Simulation summary

(010)-oriented monoclinic yttrium tantalate surface in P2_1/c, d_slab = 4.9 Å
functional: RPBE
VBM depth below vacuum: 7.48 eV

monoclinic MoWSeTe3 in Cm, neutral tellurium-site vacancy (site 6 of 6), 24-atom supercell, referenced to the pure elements
functional: SevenNet-0 (machine-learned potential)
remark: doubtful: it includes the strain energy of another functional's geometry
formation enthalpy: 1.97 eV

In2Al3AsSb4 in Cm, neutral Sb-on-Al antisite (site 1 of 3), 30-atom cell, from the pure elements
functional: PBEsol+D3
remark: doubtful: it includes the strain energy of another functional's geometry
formation enthalpy: 1.39 eV

ZrSi5N8 in I-4, V substituting for Si (site 1 of 2), 1 in 10
functional: DFT-HSE06
remark: doubtful
calculated largest energy gap near the Fermi level: 2.234 eV
total spin moment m_s of the cell: 1 μ_B

tetragonal NaRbHI in P4mm
functional: rSCAN
remark: doubtful: it includes the strain energy of another functional's geometry
E_f: -0.91 eV/atom

InTi3, (0001) surface slab, thickness ≈ 7 Å, Ga substituted for the outermost In
functional: DFT-PBEsol
E_vac − E_F: 4.31 eV

B3 zinc oxide
functional: rigid-ion Morse (force field)
mean atomic volume: 11.7 Å³/atom
experiment: ZnO (P63mc): volume = 11.90 Å³/atom (298 K, diffraction)

hexagonal Sc3YB8 in P6/mmm
functional: DFT-r2SCAN
mean density of states in a window of roughly ±0.4 eV centred on E_F: 0.276 states/eV per atom